Calculations on Nb8Ni in I4/mmm, tetragonal with DFT-r2SCAN yield a theoretical band gap of 0.00 eV. Calculations on WFeNi6 in P4/mmm, tetragonal with MVS yield a net magnetic moment of 0.72 μB per atom. Calculations on Ba4Sn2As5 in P2/m with DFT-r2SCAN yield a density of states within about 0.4 eV of the Fermi level of 0.471 states/eV per atom. With DFT (LDA), we obtain for rhombohedral perovskite BiAlO3 (+2.4% uniaxial strain parallel to [11-20]) a theoretical smallest direct gap of 2.864 eV. With DFT-PBEsol, we obtain for B2 NiMn in Pm-3m (-1% uniaxial strain along [001]) a density of 7.984 g/cm³, a mean distance to the nearest neighbour of 2.485 Å, a shortest distance from Mn to its first shell of neighbours of 2.485 Å, a longest distance from Mn to its first shell of neighbours of 2.485 Å and a mean transverse strain of 0.515 %. With OFR2, we obtain for MgLaNi2P2 in P-3m1, trigonal a density of states within about 0.2 eV of the Fermi level of 0.495 states/eV per atom. With DFT-PBEsol, we obtain for Te in Pm-3m, cubic a density of states within about 0.2 eV of the Fermi level of 0.574 states/eV per atom and a mean Fermi velocity of 15.51 10⁵ m/s. Calculations on TaMnAu6 in C2/m, monoclinic with DFT-PBEsol yield a lowest optical phonon at the zone centre (negative if imaginary) of 55.46 cm⁻¹. Calculations on AuIn2SnBi in P3m1, trigonal (+1.5% isotropic strain within the (0001) plane) with SCAN+rVV10 yield a density of states within about 0.2 eV of the Fermi level of 0.429 states/eV per atom, an energy relative to the unstrained cell of 1.793 meV/atom and a mean in-plane stress, positive in tension of 0.886 GPa. With DFT-PBEsol, we obtain for CsNbO3 in P4mm, tetragonal a volume of 17.6 Å³ per atom. When CsNbO3 (P21/c) is measured, the volume is 18.67 Å³/atom (diffraction). With DFT-r2SCAN, we obtain for Ni2BiSbO8 in Imm2, orthorhombic a volume of 11.1 Å³ per atom. With LAK, we obtain for AgYF4 in P4/mmm, tetragonal a theoretical band gap of 3.05 eV.